Calculated properties

| formula | space group | system | method | remark | result | experimental value |
|---|---|---|---|---|---|---|
| ordered Ba<sub>0.5</sub>Sr<sub>0.5</sub>Cl<sub>2</sub> | R-3m, rhombohedral | - | MACE-MPA-0 (machine-learned potential) | without LO-TO splitting | maximum zone-center phonon frequency (no LO-TO splitting) 169 cm⁻¹ | - |
| copper germanium selenide | Cmc2<sub>1</sub>, orthorhombic | - | DFT-PBEsol | - | polycrystalline shear modulus in the Voigt-Reuss-Hill approximation 27.81 GPa; isotropic Young's modulus in the Voigt–Reuss–Hill (VRH) scheme 73.68 GPa; ν (Hill average) 0.325; longitudinal sound speed in the polycrystalline material 4.328 km s⁻¹; S-wave velocity of the polycrystalline material 2.205 km s⁻¹; Debye temperature from elastic constants 266.1 K | Cu2GeSe3 (Imm2): transverse speed of sound 2.41 km/s (298 K, ultrasonic); Cu2GeSe3 (high-temperature cubic, F-43m): longitudinal speed of sound 4.02 km/s (polycrystal, ultrasonic); Cu2GeSe3 (tetragonal): Debye temperature 168 K (300 K) |
| Sc<sub>3</sub>Pt<sub>2</sub> | P-3m1, trigonal | - | DFT-PBEsol | without LO-TO splitting | maximum zone-center phonon frequency (no LO-TO splitting) 251 cm⁻¹ | - |
| ordered Sn<sub>0.25</sub>Ge<sub>0.75</sub> | R-3, rhombohedral | (11-20) slab, 10.3 Å thin film | DFT (r2SCAN) | - | density of states within about 0.2 eV of the Fermi energy 0.307 states/eV per atom | - |
| MnAlSi | I4mm, tetragonal | (110) slab, 8.5 Å thin film | vdW-DF-C09 | doubtful: it includes the strain energy of another functional's geometry | surface energy 2.3 J/m2 | - |
| YZrSb | I4/mmm, tetragonal | - | DFT (r2SCAN) | - | a 4.277 Å; lattice parameter c 16.66 Å; volumetric mass density 6.579 g/cc; mean nearest-neighbour distance 3.071 Å; mean nearest-neighbour (NN) distance of antimony for a coordination number of 9 3.103 Å | a = 4.245 Å (powder X-ray diffraction) |
| Al<sub>4</sub>NPAs<sub>2</sub> | Pmm2, orthorhombic | neutral missing As atom, 32-atom cell, μ<sub>i</sub> = μ<sub>i</sub>(pure element) | DFT (r2SCAN) | - | defect formation energy 3.1 eV | - |
| RbLiWO<sub>4</sub> | I-4, tetragonal | neutral missing O atom, 28-atom cell, μ<sub>i</sub> = μ<sub>i</sub>(pure element) | r²SCAN+rVV10 | - | defect formation energy 5.2 eV | - |
| Pt<sub>4</sub>Ni | I4/m, tetragonal | (110) slab, 12.9 Å thin film | DFT (r2SCAN) | - | magnetic moment 0.5 Bohr magnetons per atom | - |
| Ti<sub>3</sub>VC<sub>2</sub>P<sub>2</sub> | P3m1, trigonal | W incorporated on the vanadium sublattice, substitution level 1/4 | DFT (r2SCAN) | - | a 3.162 Å; lattice parameter c 11.31 Å; average nearest-neighbor distance at the 3-coordinate dopant site 2.146 Å; atomic volume change ΔΩ/Ω<sub>0</sub> 0.706 % | - |
| MnPdNi<sub>2</sub> | P4/mmm, tetragonal | neutral C interstitial defect, 32-atom simulation cell | PBEsol+DMFT | - | largest screened d-shell local moment in the paramagnetic phase 3.681 μ_B; largest equal-time local magnetic moment of any d shell 3.814 μ_B | - |
| MgIn<sub>4</sub>Ga<sub>4</sub> | I4/mmm, tetragonal | - | DFT-PBEsol | - | density of states within about 0.4 eV of the Fermi energy 0.399 states/eV per atom | - |
| ordered GaP<sub>0.5</sub>As<sub>0.5</sub> | - | (0001) thin film, thickness of about 13 Å, with substitution of the outermost Ga by Al | DFT-PBEsol | - | mean nearest-neighbour distance 2.394 Å; distance between the outermost atomic planes 10.71 Å; minimum distance d<sub>min</sub> from a substitution site to any atom in the rest of the slab 2.366 Å | - |
| Yb<sub>3</sub>Si<sub>5</sub> | P31m, trigonal | Ge incorporated on the Si sublattice (3-fold site), substitution level 1/15 | PET-OMat-S (machine-learned potential) | - | ΔE<sub>sub</sub> 0.2 eV | - |
| ScPd2Ni | P4/mmm | neutral Sc vacancy, 32-atom cell, from the pure elements | DFT-PBEsol | - | defect formation energy 4.7 eV | - |
| TaNbN2 | P321 | C substituting for N (next to 2 Nb and 3 Ta), 1 in 18 | DFT (r2SCAN) | - | density of states within about 0.4 eV of the Fermi energy 0.093 states/eV per atom | - |
| ScZrSnC | P-6m2, hexagonal | (11-20) slab, 6.7 Å thin film | HSE03 | - | calculated energy gap 0.0 eV | - |
| BaCaNi | P2<sub>1</sub>/m, monoclinic | (010) slab, 4.2 Å thin film | DFT-PBEsol | - | workfunction 2.6 eV | - |
| Ti2C | Fd-3m | - | DFT-PBEsol | - | density of states within about 0.4 eV of the Fermi energy 0.521 states/eV per atom | - |
| Mg2Cd2S3Se | P3m1 | I substituting for S (site 2 of 3), 1 in 12 | DFT (r2SCAN) | - | a 4.191 Å; lattice parameter c 13.62 Å; average nearest-neighbor distance at the 4-coordinate dopant site 2.980 Å; atomic volume change ΔΩ/Ω<sub>0</sub> 4.138 % | - |
| gadolinium niobate | C2/c, monoclinic | F incorporated on the O sublattice (3-fold site), substitution level 1/16 | DFT-PBEsol | - | net magnetic moment of the simulation cell (spin only) 27 μ_B; maximum site-projected spin moment 6.844 μ_B | - |
| ordered HfS<sub>1.6</sub>Se<sub>0.4</sub> | P3m1, trigonal | P incorporated on the S sublattice (site 6 of 8), substitution level 1/24 | r²SCAN+D3(BJ) | doubtful | calculated maximum bandgap in the neighbourhood of the Fermi energy 0.223 eV | undoped HfS1.6Se0.4 (alloy, P-3m1): band gap 1.73 eV (300 K, optical absorption edge) |
| Pb<sub>2</sub>AlTaO<sub>6</sub> | Fm-3m, cubic | Sc incorporated on the Al sublattice, substitution level 1/4 | DFT-PBEsol | - | calculated maximum bandgap in the neighbourhood of the Fermi energy 2.614 eV; calculated energy separation between the highest filled and lowest empty states 2.614 eV | - |
| Ru2IrSi3 | P4/mmm | (101) surface, 8.4 Å film | DFT-PBEsol | - | workfunction 4.6 eV | - |